First-principles data

orthorhombic GeSe
functional: HSE06 hybrid DFT
calculated direct gap Eg^dir: 1.41 eV
experiment: smallest direct gap = 1.21 eV (orthorhombic layered, 300 K, photoreflectance)